Formula, Symmetry, Case, Theory, Remark, Result, measured
AlB₇N₈, "Fmm2, No. 42", at 2 GPa, r2SCAN+D3(BJ), -, average electron effective mass 0.84 mₑ, -
C₆Hf₂Ta₃W, "C2, No. 5", -1% axial strain in the [100] direction, DFT-PBE, -, density of states N(E) averaged over approximately EF ± 0.4 eV 0.296 states/eV per atom; elastic strain energy 1.877 meV atom⁻¹; stress along the uniaxial loading direction (positive for tension) -4.781 GPa, -
BaIn₄Sb₄Sr, "P3̄m1, No. 164", -, PET-OMat-S (machine-learned potential), -, Voigt–Reuss–Hill shear modulus 18.42 GPa; E_Hill 46.70 GPa; single-crystal elastic constant C11 60.81 GPa; single-crystal elastic constant C12 23.75 GPa; single-crystal elastic constant C13 20.71 GPa; single-crystal elastic constant C33 51.22 GPa, -
GaN (gallium nitride), -, biaxially strained by +2% in the (0001) plane, DFT-PBE, -, V/N 12.1 Å³/atom, unstrained GaN (P63mc): volume 11.52 Å³/atom (diffraction)
GaPt₇, "Fm3̄m, No. 225", -, GFN1-xTB (tight binding), -, V/N 16.5 Å³/atom, -
MnNbZr, "Imma, No. 74", -, r2SCAN+rVV10, doubtful: it includes the strain energy of another functional's geometry, E_form -0.02 eV per atom, -
AsGa₂P, "P3m1, No. 156", -, DFT-PBE, -, bulk modulus K 68 GPa, -
Au₂CdSe₄Si, "I4̄, No. 82", -, PBE+D3(BJ), -, V/N 25.2 Å³/atom, -
B₄Eu₂Mn₅, "Fmmm, No. 69", -, PBE+U, -, maximum local spin moment 6.670 μ_B, -
In₃Na₅O₄, "Pm, No. 6", -, DFT-PBEsol, -, average first-shell bond length around the Na site 2.359 Å, -
CoNb₄P, "P4/mcc, No. 124", -, DFT (LDA), -, density of states N(E) averaged over approximately EF ± 0.4 eV 0.923 states/eV per atom, -
MoS₄W, -, "freestanding sheet, +1.5% uniaxial strain along the shortest lattice vector, other dimensions fixed", DFT-HSE06, -, computed energy band gap 2.11 eV, -
ScBa2TaO6, Amm2, -, MACE-MPA-0 (machine-learned potential), -, E_form -3.28 eV per atom, -
MoReTe₄, "P6̄m2, No. 187", -, DFT (LDA), -, net spin moment 0.00 μB per atom, -
AlGa₂In₃P₆, "P3m1, No. 156", -, PET-OMat-S+D3(BJ) (machine-learned potential), without LO-TO splitting, top zone-centre optical mode 439 cm⁻¹, -
Co₂Fe₃Ni₇, "P4̄m2, No. 115", -, DFT-PBEsol, -, net spin moment 1.32 μB per atom, -